rutile SnO2 (P42/mnm)
functional: GW (G0W0@PBE)
computed VBM–CBM gap: 2.18 eV
observed: band gap = 3.6 eV (300 K, optical)

K2Na2OI2 (I4/mmm)
functional: GGA-PBEsol
computed VBM–CBM gap: 1.41 eV

PbSn$_3$S$_4$ (R-3m), under an applied pressure of 3 GPa
functional: HSE
remark: doubtful: the step to a band edge, which was taken from another method's bands, may not hold here
computed VBM–CBM gap: 0.00 eV

Al$_3$PAs$_2$ (I-4m2)
functional: optB88-vdW
computed VBM–CBM gap: 1.58 eV